Simulation summary

Calculations on LiBa2NbO6 (Fm-3m, #225) with WC (remark: doubtful: a missing or small moment may come from starting with too little spin, or none) yield a formation enthalpy of -2.4 eV/atom.
Calculations on Ta2Sn (I4/mmm, #139) with r2SCAN meta-GGA yield an electron-phonon resistivity at 300 K of 19 μΩ·cm.
With r2SCAN meta-GGA, we obtain for In4NP2Bi (P3m1, #156) a mean atomic volume of 26 Å3/atom.
Calculations on InGa3P2Sb2 (P-4m2, #115) with DFT (PBEsol) yield a B0 of 61 GPa.
With r2SCAN meta-GGA, we obtain for Ga2MoWO8F2 (P-4m2, #115) a mean atomic volume of 13 Å3/atom.
With PBEsol+DMFT, we obtain for TiPtSi (F-43m, #216) (pressure: 3 GPa) a calculated energy band gap of 0.9 eV.
With SOGGA, we obtain for Sr2Zn3CdGe2Si2 (C2, #5) a DOS within ~0.4 eV of EF of 0.244 states/eV per atom.
With DFT (PBEsol), we obtain for InGaAl2N4 (P-42m, #111) a frequency of the lowest Γ-point optical mode (negative values denote imaginary frequencies) of 152.9 cm-1, a lattice thermal conductivity at 300 K, averaged over x, y and z of 83.86 W/m-K, an in-plane (⊥ c) lattice thermal conductivity at 300 K of 91.10 W/m-K, a κph ∥ c at 300 K of 69.37 W/m-K and an orientation-averaged phonon thermal conductivity at 300 K for isotopically pure material of 85.55 W/m-K.
With HSE06 hybrid DFT, we obtain for NbPt3 (Pm-3m, #221) (+0.5% biaxial strain parallel to (001)) (remark: without LO-TO splitting) an ω_max(Γ) of 167 cm-1.
Calculations on BeZnIBr3 (P1, #1) with rVV10 yield a mean atomic volume of 31 Å3/atom.
Calculations on RuNiMgGa (F-43m) (on the lattice of RuNiZnGa) with r2SCAN meta-GGA yield an average nearest-neighbor distance of 2.539 angstrom and a ⟨dNN⟩ (Mg site, 8-fold coordination) of 2.539 angstrom.
With SevenNet-l3i5 (machine-learned potential), we obtain for silver hexafluoroantimonate(V) (R-3, #148) a mean atomic volume of 18 Å3/atom. When AgSbF6 (Ia-3) is measured, the volume is 14.93 Å³/atom (diffraction).